monoclinic I₄Tl₂Zn (No. 4)
functional: GGA-PBE
cell parameter a: 7.980 Å
b: 8.318 Å
cell length c: 9.550 Å
ρ: 5.397 g/cc
nearest-neighbor distance averaged over all atoms: 2.890 Å
β angle of the conventional unit cell: 107.6 °
measured: a = 7.661, b = 7.971 Å (diffraction, on the paper's own axes)

orthorhombic Nb₂Si₆V (No. 21)
functional: GGA-PBEsol
cell parameter a: 4.676 Å
b: 8.187 Å
cell length c: 6.487 Å
ρ: 5.420 g/cc
nearest-neighbor distance averaged over all atoms: 2.518 Å
closest atom–atom distance: 2.499 Å

cubic C₄Ta₃Ti (No. 221)
functional: GGA-PBE
cell parameter a: 4.447 Å

orthorhombic BCCoCu (No. 38), gold incorporated on the cobalt sublattice, on 1 of 8 sublattice sites
functional: GGA-PBEsol
cell parameter a: 2.693 Å
b: 3.558 Å
cell length c: 7.136 Å
average bond length at the dopant site (7 nearest neighbors): 2.487 Å
change in average atomic volume: 6.006 %

trigonal AlGaInP₃ (No. 156), tin incorporated on the indium sublattice, on 1 of 4 sublattice sites
functional: GGA-PBE
cell parameter a: 4.009 Å
cell length c: 9.807 Å
average bond length at the dopant site (4 nearest neighbors): 2.542 Å
change in average atomic volume: 0.494 %

Sr3As2O8 (R-3m)
functional: r²SCAN
cell parameter a: 5.589 Å
cell length c: 20.07 Å

Ga4Al3BN4As4 (P3m1)
functional: GGA-PBEsol
cell parameter a: 7.033 Å
cell length c: 5.808 Å

trigonal S₂Se₂TiZr (No. 156), arsenic incorporated on the selenium sublattice (next to 3 Ti), 12.5% As substitution
functional: PBE+D3(BJ)
cell parameter a: 3.559 Å
cell length c: 11.44 Å
average bond length at the dopant site (3 nearest neighbors): 2.609 Å
change in average atomic volume: -1.468 %

α-quartz BeF₂ (No. 152), oxygen incorporated on the fluorine sublattice, 16.7% O substitution
functional: r²SCAN
cell parameter a: 4.654 Å
cell length c: 5.133 Å
average bond length at the dopant site (2 nearest neighbors): 1.606 Å

Pb2ScTaO6 (Amm2), Al substituting for Pb, 1 in 6
functional: GGA-PBE
cell parameter a: 8.159 Å
b: 5.841 Å
cell length c: 5.956 Å
average bond length at the dopant site (3 nearest neighbors): 1.842 Å
change in average atomic volume: -0.329 %

rhombohedral AsSbSnZn (No. 160)
functional: GGA-PBEsol
cell parameter a: 4.258 Å
cell length c: 21.19 Å

orthorhombic ordered Ge₀.₂₅Si₀.₇₅O₂ (No. 65), phosphorus incorporated on the oxygen sublattice (site 1 of 3), on 1 of 16 sublattice sites
functional: GGA-PBEsol
cell parameter a: 6.038 Å
b: 6.374 Å
cell length c: 5.626 Å
average bond length at the dopant site (3 nearest neighbors): 2.131 Å
change in average atomic volume: 8.387 %